First-principles data

Q: What does DFT (r2SCAN) give for a substitutional K dopant in rhombohedral elemental bismuth (space group R-3m) (site fraction 1/32)?
A: The density of electronic states g(E) within roughly 0.4 eV on either side of the Fermi level is 0.281 states/eV per atom.

Q: What does optB88-vdW give for Cu substituting for Mn in MnFe3N4 (space group I-42m) (1 in 4)?
A: The density of electronic states g(E) within roughly 0.4 eV on either side of the Fermi level is 0.673 states/eV per atom.

Q: What does DFT (PBEsol) give for Si on the Bi site in BiSr₄P₂ (space group I-42d) (site fraction 1/4)?
A: The density of electronic states g(E) within roughly 0.4 eV on either side of the Fermi level is 0.725 states/eV per atom.

Q: What does optB88-vdW give for a neutral Co-on-Si antisite defect in Co₂YSi₂ (space group I4/mmm) (25 atoms per supercell)?
A: The density of electronic states g(E) within roughly 0.4 eV on either side of the Fermi level is 0.681 states/eV per atom.

Task: estimate the PBEsol+SOC result for Mn₂YbGe₂ (space group I4/mmm) (remark: 4f moments left out).
Answer: density of electronic states g(E) within roughly 0.4 eV on either side of the Fermi level 0.619 states/eV per atom, largest local spin magnetic moment μ_spin 2.099 Bohr magnetons and largest absolute orbital contribution to an atom's magnetic moment 0.022 Bohr magnetons
Experiment gives Mn2YbGe2 (I4/mmm) an ordered moment of 3.03 μB (powder, for Mn, 10 K, neutron diffraction).

Task: estimate the SOGGA result for As on the N site (site 3 of 5) in Ga₅InN₅Sb (space group P3m1) (site fraction 1/15).
Answer: density of electronic states g(E) within roughly 0.4 eV on either side of the Fermi level 0.127 states/eV per atom

Q: What does DFT (PBEsol) give for a neutral Cu-on-La antisite in LaCu2GaSn (space group P4/nmm) (30-atom cell)?
A: The density of electronic states g(E) within roughly 0.4 eV on either side of the Fermi level is 0.451 states/eV per atom.

Q: What does hybrid DFT (HSE06) give for Al on the Ga site in Ga₆Ti₁₀N (space group P-31m) (Al doping level: 8.33%)?
A: The density of electronic states g(E) within roughly 0.4 eV on either side of the Fermi level is 0.622 states/eV per atom.

Task: estimate the BEEF-vdW result for AgPd₂Sc₂ (space group P4/mbm).
Answer: density of electronic states g(E) within roughly 0.4 eV on either side of the Fermi level 0.734 states/eV per atom

Q: What does BEEF-vdW give for a neutral La-on-Cu antisite (4-fold site) in LaCu7O12 (space group Im-3) (40-atom cell)?
A: The density of electronic states g(E) within roughly 0.4 eV on either side of the Fermi level is 0.436 states/eV per atom.

Task: estimate the hybrid DFT (HSE06) result for Mg on the Zn site in ZnCo₄Sc (space group F-43m) (site fraction 1/4).
Answer: density of electronic states g(E) within roughly 0.4 eV on either side of the Fermi level 0.384 states/eV per atom, DOS spin polarization near EF -3.18 %, total magnetic moment per cell 27.85 Bohr magnetons and largest local spin magnetic moment μ_spin 2.084 Bohr magnetons

Task: estimate the rMS-RPBEl result for FeVMg₆O₈ (space group P4/mmm) (remark: doubtful: the cells may differ in a second way, such as a distortion that only some of them made, so their differences needn't come from the stated change).
Answer: density of electronic states g(E) within roughly 0.4 eV on either side of the Fermi level 0.240 states/eV per atom and DOS spin polarization near EF -10.26 %

Q: What does rVV10 give for Sb on the Te site in Sn₃S₃Se₂Te (space group P1) (site fraction 1/4)?
A: The density of electronic states g(E) within roughly 0.4 eV on either side of the Fermi level is 0.252 states/eV per atom.

Q: What does DFT (PBEsol) give for Al substituting for Sn in Mg6GaSn (space group P4/mmm) (1 in 8)?
A: The density of electronic states g(E) within roughly 0.4 eV on either side of the Fermi level is 0.367 states/eV per atom.

Task: estimate the hybrid DFT (HSE06) result for the neutral C interstitial in Th₇Te₁₂ (space group P-6) (38 atoms per supercell).
Answer: density of electronic states g(E) within roughly 0.4 eV on either side of the Fermi level 0.173 states/eV per atom

Q: What does DFT (r2SCAN) give for Ga₃CuPd₄Y₂ (space group P-4m2)?
A: The density of electronic states g(E) within roughly 0.4 eV on either side of the Fermi level is 0.508 states/eV per atom.

Task: estimate the DFT (PBEsol) result for the neutral Ga vacancy (site 1 of 2) in AlGa₄La₅ (space group P4/mmm) (40 atoms per supercell).
Answer: density of electronic states g(E) within roughly 0.4 eV on either side of the Fermi level 0.725 states/eV per atom

Q: What does hybrid DFT (HSE06) give for the neutral S vacancy (next to 6 Sr) in YSr₂S₃ (space group P-3m1) (24 atoms per supercell)?
A: The density of electronic states g(E) within roughly 0.4 eV on either side of the Fermi level is 0.241 states/eV per atom.

Task: estimate the DFT (r2SCAN) result for Pb on the In site in InPd₂Hf (space group P4/mmm) (1 in every 8, with +1.6% equibiaxial strain parallel to (001) in the ordered crystal's frame).
Answer: density of electronic states g(E) within roughly 0.4 eV on either side of the Fermi level 0.467 states/eV per atom

Task: estimate the DFT-LDA result for ScZr4Se8 (space group R-3m).
Answer: density of electronic states g(E) within roughly 0.4 eV on either side of the Fermi level 0.433 states/eV per atom

Task: estimate the hybrid DFT (HSE06) result for Zr₃C₂O (space group C2/m).
Answer: density of electronic states g(E) within roughly 0.4 eV on either side of the Fermi level 0.224 states/eV per atom

Q: What does vdW-DF-cx give for Cu₃Mg₂Ge (space group R-3m)?
A: The density of electronic states g(E) within roughly 0.4 eV on either side of the Fermi level is 0.258 states/eV per atom.

Q: What does DFT (r2SCAN) give for Nb on the vanadium site in Ga₂VO₄ (space group Imma) (site fraction 1/4) (remark: doubtful: the average over energy may be far from the value at the Fermi level itself, and can even change the other way)?
A: The density of electronic states g(E) within roughly 0.4 eV on either side of the Fermi level is 0.144 states/eV per atom.

Q: What does MS1 give for a neutral Ni-on-Cu antisite defect in CuNi₃O (space group Pm-3m) (40 atoms per supercell)?
A: The density of electronic states g(E) within roughly 0.4 eV on either side of the Fermi level is 0.871 states/eV per atom, the DOS spin polarization near EF is -50.56 % and the largest local spin magnetic moment μ_spin is 1.176 Bohr magnetons.